Calculated properties

When InYCu4 (space group F-43m) is calculated with r²SCAN, the volume is 15.4 Å3/atom.

We ran DFT-LDA on cubic barium aluminum tantalate (Ba2AlTaO6) (space group Fm-3m, cubic) (uniaxially strained by +1.5% along [001]) and found that its theoretical band gap is 3.50 eV.

We ran GFN1-xTB (tight binding) on trigonal CV2 (space group P-3m1, trigonal) (uniaxially strained by -2.4% along [11-20]) and found that its volume is 10.6 Å3/atom. Experimentally, unstrained CV2 (Pbcn) has a volume of 10.99 Å³/atom (diffraction).

We ran PET-MAD-S 1.6+D3(BJ) (machine-learned potential) on monoclinic CsRbNa2TiTe4 (space group P2, monoclinic) and found that its volume is 39.8 Å3/atom.